First-principles data

PET-OMAD-S (machine-learned potential) run on Mg2PtLi [P63/mmc] finished: elastic stiffness constant C44 = 23.59 GPa
DFT-PBEsol run on ordered GaP0.5As0.5 [P3m1] (remark: without LO-TO splitting) finished: maximum zone-center phonon frequency (no LO-TO splitting) = 349 1/cm
DFT-PBEsol run on B2 MnZn [Pm-3m] (remark: not the ground state) finished: calculated energy band gap = 0.00 eV
Stillinger-Weber (force field) run on Hg3SeTe2 [C222] finished: volume per atom = 29.6 Å³ per atom
SevenNet-0 (machine-learned potential) run on magnesium metatitanate [C2/c] finished: K_0 = 105 GPa; vs experiment: MgTiO3 (R-3): bulk modulus 161 GPa (single crystal, high-pressure single-crystal X-ray diffraction)
DFT-PBEsol run on CoPt [Pm-3m] (remark: doubtful: the cell is unstable against strain in DFT) finished: elastic stiffness constant C11 = 124.6 GPa, elastic stiffness constant C12 = 300.8 GPa, elastic stiffness constant C44 = 144.1 GPa
rev-vdW-DF2 run on ordered W0.5Mo0.5S1.5Te0.5 [P3m1] finished: volume per atom = 19.9 Å³ per atom
DFT-PBEsol run on In2GaSb2As [Imm2] finished: lowest q = 0 optical phonon frequency ν_opt (minus sign if imaginary) = 36.06 1/cm